| Crystal | Space group | System | observed | Functional | Remark | V/N [Å^3/atom] |
|---|---|---|---|---|---|---|
| ordered ZnSe<sub>0.5</sub>S<sub>0.25</sub>Te<sub>0.25</sub> | No. 121 | - | - | r2SCAN meta-GGA | - | 23.2 |
| Sc<sub>2</sub>GeSe<sub>4</sub> | No. 166 | - | - | MACE-MPA-0+D3(BJ) (machine-learned potential) | - | 24.0 |
| MnAlSn | No. 62 | - | - | HSE06 hybrid DFT | - | 15.1 |
| ordered Ta<sub>0.25</sub>Nb<sub>0.75</sub>VAl | No. 25 | - | - | r2SCAN meta-GGA | - | 15.5 |
| ordered Cd<sub>0.2</sub>Hg<sub>0.8</sub>Se<sub>0.2</sub>Te<sub>0.8</sub> | No. 160 | +1.5% biaxial strain in the (11-20) plane | - | SOGGA11 | - | 38.2 |
| KGeP | No. 160 | - | - | GGA-PBEsol | - | 24.7 |
| Pd<sub>5</sub>Pt | No. 123 | - | - | HSE06 hybrid DFT | doubtful: it relaxed to a cell whose proportions differ from the given one's by over 8% | 14.9 |
| Zr<sub>2</sub>PtPd | No. 38 | - | - | r2SCAN meta-GGA | - | 19.1 |
| antiperovskite Ti<sub>3</sub>InN | - | +1.5% uniaxial strain along [001] | - | HSE06 hybrid DFT | - | 14.3 |
| Rh<sub>3</sub>NiAl<sub>4</sub> | No. 123 | - | - | LAK | - | 13.2 |
| ordered GaP<sub>0.875</sub>As<sub>0.125</sub> | No. 156 | - | - | GFN1-xTB (tight binding) | - | 22.7 |
| Na<sub>3</sub>CrH<sub>6</sub> | No. 148 | - | - | HSE06 hybrid DFT | - | 11.3 |
| Ba2Lu2O5 | P4/mmm | -3% biaxial strain in the (001) plane | - | MACE-MPA-0 (machine-learned potential) | - | 17.0 |
| hcp magnesium | - | -1.2% uniaxial strain along [11-20] | unstrained Mg (P63/mmc): volume 23.24 Å³/atom (diffraction) | r2SCAN meta-GGA | - | 22.4 |
| Sr2MgAlIn2 | Cm | +0.75% uniaxial strain along [010] | - | r2SCAN meta-GGA | - | 29.0 |
| ordered In<sub>0.8</sub>Ga<sub>0.2</sub>P<sub>0.2</sub>As<sub>0.8</sub> | No. 44 | -1.6% uniaxial strain along [010] | - | r2SCAN meta-GGA | - | 26.5 |